At the BEEF-vdW level, Ni3Cd (I4/mmm) shows a magnetic moment of 0.22 Bohr magnetons per atom.
At the HSE06 level, NbMoCu3Al3 (Pmm2) (-2.4% uniaxial strain along [001]) shows a calculated band gap Eg of 0.00 eV.
At the HISS level, Ta3VIr2 (Fmm2) shows an electronic density of states near the Fermi level (within about 0.2 eV) of 0.557 states/eV per atom.
At the PBEsol level, ordered SnSe0.2Te0.8 (R-3m) shows an E_form of -0.32 eV atom⁻¹.
At the TASK level, C8H7BrO2 (P-1) shows a calculated Eg (direct) of 3.059 eV.
According to AM05, Mg3Y2LuN3O3 (C2/m) (on the lattice of Mg3LuSc2N3O3) has a directional harmonic mean hole mass ⟨1/mh*⟩⁻¹ of 0.193 m0.
According to EAM (force field), Pt3Ag5 (P4/mmm) has a lowest q = 0 optical phonon frequency ν_opt (minus sign if imaginary) of 34.55 cm-1.
According to PBEsol, Ta4IrZn3 (Pmmm) has an E_form of -0.14 eV atom⁻¹.
At the LDA (VWN) level, 4H-SnS2 (-1% uniaxial strain along [11-20]) shows a calculated Eg (direct) of 1.472 eV. Experimentally, unstrained SnS2 (CdI2 type, P-3m1) has a smallest direct gap of 2.88 eV (single crystal, forbidden direct transitions, optical absorption).
According to r2SCAN+D3(BJ), Te2O3F2 (P-1) (+2.4% uniaxial strain along [100]) has a median optical excitation energy of 7.401 eV, a ΔE vs. the undeformed cell of 0.537 meV atom⁻¹ and an applied uniaxial stress (σ > 0 for tension) of 0.741 GPa.
At the EV93 level, Ga2Al3BAs6 (Cm) (+2.4% biaxial strain in the (010) plane) shows a directional harmonic mean hole mass ⟨1/mh*⟩⁻¹ of 0.192 m0.
According to GFN1-xTB (tight binding), Ti8C2N3 (C2/m) (+1.5% biaxial strain in the (001) plane) has a ΔE vs. the undeformed cell of 5.895 meV atom⁻¹ and a half-trace of the in-plane stress tensor (compression negative) of 4.849 GPa.
At the PBEsol level, TiVO4 (Pmc21) shows an atomic volume of 10.9 Å³/atom.
At the rev-vdW-DF2 level, SrAl2SnO6 (P-3m1) shows a bulk modulus B0 of 144 GPa.
According to GAM, CrN (I4/mmm) has an electronic density of states near the Fermi level (within about 0.4 eV) of 0.651 states/eV per atom and a largest local spin magnetic moment μ_spin of 2.778 Bohr magnetons. In experiments on CrN (orthorhombic antiferromagnetic, Pnma), the ordered moment is 2.36 μB (for Cr, neutron diffraction).
At the revTPSS level, MgSc2Ni (P4/mmm) shows an electronic density of states near the Fermi level (within about 0.2 eV) of 0.787 states/eV per atom and a mean magnitude of the group velocity on the Fermi surface of 3.963 10⁵ m/s.
According to HSE06, alpha-B (R-3m) (+1.6% uniaxial strain along [11-20]) has a calculated band gap Eg of 2.14 eV. In experiments on unstrained B (phase not stated), the band gap is 1.55 eV (298 K).
At the r2SCAN level, Zr4N3 (C2/m) shows an E_form of -1.71 eV atom⁻¹.
According to SCAN+rVV10, RbCuMnTe2 (I-4m2) (+2.4% uniaxial strain along [001], other dimensions held) has a largest local spin magnetic moment μ_spin of 4.292 Bohr magnetons, a ΔE vs. the undeformed cell of 2.235 meV atom⁻¹ and an applied uniaxial stress (σ > 0 for tension) of 1.069 GPa.
According to PBEsol, Sc5CuSe6S2 (R3m) (-0.5% biaxial strain in the (0001) plane) has an atomic volume of 22.5 Å³/atom.
At the r2SCAN+SOC level, cubic perovskite RbPbCl3 (Pm-3m) shows a ΔE (vs. R-3c phase) of 33.09 meV atom⁻¹.
At the MS0 level, SnCd3STe3 (P3m1) (-1.6% biaxial strain in the (11-20) plane) shows an atomic volume of 33.1 Å³/atom.
According to HSEsol, Zr3AlP (Cmcm) has a calculated band gap Eg of 0.00 eV.
According to PBEsol, ZrCr6Ge6 (P6/mmm) has an atomic volume of 13.6 Å³/atom.